DFT results

Compound	Space group	Case	measured	Functional	Remark	Largest spin moment on one atom [μB]
BaCo2S3	Cmcm	-	-	HSE	-	2.431
nickel(II) orthosilicate	Fd-3m	-	Ni2SiO4 (Pnma): ordered moment = 2.03 μB (for Ni, 2 K, neutron powder diffraction)	vdW-DF2	-	1.581
Na2H2Ni3P2O10	P-1	-	-	GGA-PBEsol	doubtful: it relaxed to a cell whose proportions differ from the given one's by over 8%	1.591
Rb2LiCrI6	-	(10-10)-cut slab, ~14 Å thick, indexed on the ordered crystal's axes	-	HSE03	-	3.226
Mn3Ir(111)	Pm-3m	t_film = 8.2 Å	-	PBEsol+SOC	doubtful: the cells may be in different spin or electronic states, so their differences needn't come from the stated change	0.946
In2Al3N5	R3m	neutral Al vacancy (site 2 of 3), 40-atom cell	-	r²SCAN	doubtful	0.554
2H-silver nickel oxide	P63/mmc	-	AgNiO2 (2H hexagonal, charge-ordered sqrt3 x sqrt3 cell, P6322): ordered moment = 1.522 μB (for Ni, 4 K, neutron powder diffraction)	HISS	doubtful: the cell's symmetry or starting geometry may have kept it from a lower structure	1.283
CoVO4(110)	Cmcm	t_film = 13.5 Å	-	HISS	-	0.777